First-principles data

PET-OMat-S (machine-learned potential) predicts that Pd<sub>2</sub>Co<sub>8</sub>Ni [C2/m] has a bulk modulus of 173 GPa.
MACE-MPA-0 (machine-learned potential) predicts that Ba<sub>2</sub>LaAcO<sub>4</sub>Br<sub>2</sub> [Amm2] has a lowest optical phonon at the zone centre (negative if imaginary) of 30.08 cm⁻¹.
PBEsol gives NiCo<sub>3</sub>B<sub>2</sub> [Fmm2] a density of states within about 0.2 eV of the Fermi level of 1.166 states/eV per atom, a spin polarisation near the Fermi level of -49.04 % and a largest spin moment on one atom of 0.735 μB.
r2SCAN gives Sr5N2Se2 [C2/m] (at 2 GPa) a mean electron effective mass of 0.29 electron masses.
r2SCAN gives Ba3Mg6Pt3Ag2Au [Fmm2] (-1.5% biaxial strain in the (010) plane) a longest distance from Au to its first shell of neighbours of 2.837 Å and a strain normal to the (010) plane of 1.487 %.
r2SCAN predicts that LiCo<sub>2</sub>IO<sub>6</sub> [R3] (+0.75% biaxial strain in the (10-10) plane) has an energy relative to the unstrained cell of 0.662 meV/atom and a mean in-plane stress, positive in tension of 1.745 GPa.
HSE06 predicts that ordered Mg<sub>0.5</sub>Zn<sub>0.375</sub>Cd<sub>0.125</sub>Se [C2] (+4.5% uniaxial strain along [001]) has a theoretical smallest direct gap of 2.682 eV, a hole mass (harmonic mean over directions) of 0.430 m_e, an energy relative to the unstrained cell of 8.534 meV/atom and a uniaxial stress, positive in tension of 2.353 GPa.
WC gives ordered Hg<sub>0.4</sub>Zn<sub>0.6</sub>Te [R3m] a formation energy of -0.22 eV per atom.
r2SCAN predicts that WFe<sub>2</sub>Ni [P4/mmm] (-1.6% biaxial strain in the (001) plane) has a density of states within about 0.2 eV of the Fermi level of 0.519 states/eV per atom, a mean Fermi velocity of 3.752 10⁵ m/s, a spin polarisation near the Fermi level of -33.68 %, a largest spin moment on one atom of 1.735 μB, an orbital moment of the most magnetic element of 0.040 μB and an energy relative to the unstrained cell of 6.953 meV/atom.
r2SCAN gives inverse spinel Mg<sub>2</sub>TiO<sub>4</sub> [Imma] (+3% biaxial strain in the (010) plane) (remark: doubtful) a hole mass (harmonic mean over directions) of 1.281 m_e.
HSE12 gives MgTiPd<sub>4</sub> [Cmmm] (on the lattice of MgTiAu4) a density of states within about 0.2 eV of the Fermi level of 0.356 states/eV per atom.
PBEsol+DMFT gives LaNiO3 [R-3c] (-1.5% biaxial strain in the (0001) plane) a largest lasting moment of a d shell in the paramagnet of 0.518 μB, a largest instantaneous moment of a d shell of 1.330 μB and a mass enhancement of the quasiparticles of 2.572.
PET-OMAD-S (machine-learned potential) gives AlIn3Ga4As6Sb2 [Pm] an elastic Debye temperature of 257.8 K.
MACE-MPA-0 (machine-learned potential) gives Fe<sub>2</sub>CoNi [P4/mmm] (-4.5% biaxial strain in the (110) plane, other dimensions held) an energy relative to the unstrained cell of 72.04 meV/atom and a mean in-plane stress, positive in tension of -24.51 GPa.
LDA predicts that YCu<sub>2</sub>AlGa [I4mm] (at 5 GPa) has a density of states within about 0.2 eV of the Fermi level of 0.512 states/eV per atom.
r2SCAN predicts that Si2C3 [C2/m] has a hole mass (harmonic mean over directions) of 0.404 m_e.
PBEsol predicts that Cr<sub>5</sub>Fe [Cmmm] has a lowest optical phonon at the zone centre (negative if imaginary) of 129.3 cm⁻¹.
N12-SX predicts that K<sub>3</sub>NiO<sub>2</sub> [P4<sub>2</sub>/mnm] has a net magnetic moment of 0.17 μB per atom.
MACE-MPA-0 (machine-learned potential) gives PbAs<sub>2</sub>O<sub>6</sub> [P-31m] (at 7.5 GPa) a volume of 12.5 Å³ per atom.
r2SCAN gives CsRhS<sub>2</sub> [R3m] a volume of 22.5 Å³ per atom.
PET-OMAD-S (machine-learned potential) predicts that Ga<sub>4</sub>NP<sub>2</sub>As [P3m1] (P3m1 order with 20% unlike pairs) has a volume of 18.4 Å³ per atom.
M11 predicts that Mg<sub>3</sub>BN<sub>3</sub> [P4/mmm] (+1.5% biaxial strain in the (100) plane) has a theoretical band gap of 6.23 eV.
PBEsol+D3(BJ) gives In<sub>2</sub>GaP<sub>3</sub> [C2/m] (remark: doubtful: it includes the strain energy of another functional's geometry) a formation energy of -0.03 eV per atom.
rVV10 predicts that C<sub>18</sub>H<sub>14</sub>O<sub>2</sub>Se<sub>2</sub> [P-1] has a shear modulus (Hill average) of 4.79 GPa, a Young's modulus (Hill average) of 12.97 GPa and a Poisson's ratio (Hill average) of 0.354.
r²SCAN+rVV10 gives NiGeO3 [R32] a volume of 9.4 Å³ per atom.
r2SCAN predicts that Ta5Nb3 [P4/mmm] (+1.5% biaxial strain in the (001) plane) has a density of states within about 0.2 eV of the Fermi level of 1.411 states/eV per atom and a mean in-plane stress, positive in tension of 3.931 GPa.
PBEsol predicts that Y<sub>2</sub>Se<sub>3</sub> [P-3m1] (+1.5% shear strain between [1-100] and [0001]) has an onset of strong absorption (10 per μm) of 2.145 eV, a reflectance at 589 nm of 33.90 %, a refractive index at 589 nm of 3.733, an extinction coefficient at 589 nm of 0.435, a refractive index at 193 nm of 1.586 and an extinction coefficient at 193 nm of 2.207.
optB88-vdW gives NiAs-type NbS [P6<sub>3</sub>/mmc] (-1.5% uniaxial strain along [11-20]) a density of states within about 0.2 eV of the Fermi level of 0.701 states/eV per atom, a mean Fermi velocity of 4.994 10⁵ m/s, an energy relative to the unstrained cell of 1.755 meV/atom and a uniaxial stress, positive in tension of -2.556 GPa.
PBEsol predicts that CoPt<sub>2</sub>AgAl<sub>4</sub> [Pmmm] has a density of states within about 0.2 eV of the Fermi level of 0.397 states/eV per atom, a spin polarisation near the Fermi level of -15.28 % and a largest spin moment on one atom of 0.681 μB.
SOGGA gives Mg<sub>2</sub>Zn<sub>5</sub>O<sub>7</sub> [Imm2] (Imm2 order with 43% unlike pairs) (remark: doubtful: it includes the strain energy of another functional's geometry) a formation energy of -1.75 eV per atom.
r2SCAN predicts that TiSiC2 [P63mc] has a lattice constant a of 3.228 Å, a lattice constant c of 10.37 Å, a density of 3.549 g/cm³ and a mean distance to the nearest neighbour of 1.916 Å.
As measured, Zr0.5Ti0.5Se2 (P2/m) has a volume of 23.13 Å³/atom (diffraction). rev-vdW-DF2 gives ordered Zr<sub>0.5</sub>Ti<sub>0.5</sub>Se<sub>2</sub> [P2/m] a volume of 23.3 Å³ per atom.